Pb2AsTaO6 (Amm2) was studied in GGA-PBEsol, where its V/N equals 14.6 Å^3/atom.
NbZrSiN (R3m) was studied in r²SCAN, where its V/N equals 14.8 Å^3/atom.
Pb4C3Ge (Amm2) (under biaxial strain of -3% in the (010) plane) was studied in PET-MAD-S 1.6 (machine-learned potential), where its V/N equals 21.3 Å^3/atom.
Zr2TaTiSi4 (Pm) (+2% uniaxial strain along [100]) was studied in PET-OMat-S (machine-learned potential), where its V/N equals 16.6 Å^3/atom.
InB2P3 (Cmcm) was studied in LDA, where its V/N equals 17.9 Å^3/atom.
Experiment gives SnO2 (P42/mnm) a volume of 11.92 Å³/atom (diffraction). Within r²SCAN, tin(IV) oxide (P6222) is found to have a V/N of 22.7 Å^3/atom.
When unstrained AlN (P63mc) is measured, the volume is 10.43 Å³/atom (diffraction). aluminium nitride (+2.4% axial strain in the [11-20] direction) was studied in PET-OMAD-S (machine-learned potential), where its V/N equals 10.6 Å^3/atom.
B2 W0.5Mo0.5 (Pm-3m) (at p = 6 GPa) was studied in MACE-MPA-0 (machine-learned potential), where its V/N equals 15.6 Å^3/atom.